## La2CSe (R-3m), (10-14) surface
r²SCAN results
ionization potential: 3.30 eV

## Pd5S8 (F-43m, cubic)
r²SCAN results
ΔEf: -0.27 eV/atom

## La3PI3 (110) (I4132, cubic)
r²SCAN results
surface energy: 0.43 J/m2

## CdCu2SiTeSe3 (Cm, monoclinic)
r2SCAN+rVV10 results
atomic volume: 23.4 Å3/atom

## NiTh3 (Cmcm, orthorhombic)
r2SCAN+rVV10 results
net magnetization: 0.00 μ_B/atom

## K2TiSi3O9 (P63/m)
r2SCAN+rVV10 results
electron effective mass m*: 5.45 m0

## HfMn7Na32O32 (P1, triclinic)
r2SCANh results
atomic volume: 13.4 Å3/atom

## Zn2BaO3 (Cmc21, orthorhombic)
r2SCAN+rVV10 results
electron effective mass m*: 0.32 m0

## M'-YTaO4 (P2/c)
DD-r2SCANH with spin-orbit coupling results
calculated energy gap: 6.63 eV
lab value: band gap 5.1 eV (powder, absorption edge and luminescence excitation)

## Cd2TeS (Cm), elements: metals
r2SCAN+rVV10 results
lowest antisite pair formation energy: 3.48 eV

## ScLa3O6 (R-3, rhombohedral)
r²SCAN results
separation between the STH level and the top of the valence band: 1.56 eV
self-trapping energy EST of a hole: 0.499 eV

## IrMn3Zr2 (10-17) (R-3m, rhombohedral)
r²SCAN results
surface energy: 2.26 J/m2

## HfLa2Se5 (Pnma, orthorhombic)
r²SCAN results
electronic dielectric constant: 9.43

## SrGeB2O6 (R-3, rhombohedral)
HSE06 results
calculated smallest valence-to-conduction band separation at the same k-point: 6.84 eV
calculated fundamental gap including spin–orbit effects: 6.50 eV

## Rh4NbMg3 (Pmmm, orthorhombic)
r²SCAN results
ΔEf: -0.59 eV/atom

## BiK3Se3 (P213, cubic)
r2SCAN+rVV10 results
net magnetization: 0.00 μ_B/atom